First-principles data

trigonal Al6PAs5 in No. 156 / DFT (PBEsol) / effective mass of electrons 0.32 m_0
TaMoGe2Si2 in Cm / DFT (PBEsol) / average distance from the Mo site to its 10 nearest neighbors 2.676 Å
trigonal S in No. 154 / DFT (PBEsol) (remark: doubtful) / average volume per atom 24.9 Å³/atom [lab value: S (Fddd): volume 25.76 Å³/atom (298 K, diffraction)]
cubic ThC12 in No. 225, at the lattice parameters of ThB12 / DFT (r2SCAN) / average nearest-neighbor distance ⟨d_NN⟩ 1.572 Å / average distance from the C site to its 5 nearest neighbors 1.855 Å